Calculated properties

VSnO4 in Cmmm
functional: LAK
largest spin moment on one atom: 1.026 μB

CrVO₃ in R3c, shear strain of +4.5% between the [1-100] and [11-20] directions
functional: HSEsol
largest spin moment on one atom: 2.387 μB

cobalt(II) fluoride in P4₂/mnm, -1.6% biaxial strain parallel to (001)
functional: DFT-LDA
largest spin moment on one atom: 2.639 μB
measured: unstrained CoF2 (P42/mnm): ordered moment = 2.57 μB (for Co, at a low temperature)

LiCoRe₂O₈ in C2/c
functional: r2SCAN meta-GGA
largest spin moment on one atom: 2.350 μB

Sr3NiVO7 in I4mm
functional: PBE+U
largest spin moment on one atom: 1.440 μB

Na₂YMnF₇ in Imma
functional: PBE+U
largest spin moment on one atom: 4.660 μB

LaVSn2O7 in Cmme
functional: r2SCAN meta-GGA
largest spin moment on one atom: 1.830 μB

Mn3Bi2O8 in Cmce
functional: PBE+U
largest spin moment on one atom: 3.850 μB

NaCrMnO₄ in Pnma
functional: r2SCAN meta-GGA
largest spin moment on one atom: 3.050 μB

BaMn₇O₁₂ in Im-3
functional: PBE+U
largest spin moment on one atom: 4.010 μB

Mn2Co4GeSb in R-3m
functional: DFT-LDA
largest spin moment on one atom: 3.049 μB

Fe2Pd in P-6m2
functional: GGA-PBEsol
largest spin moment on one atom: 2.795 μB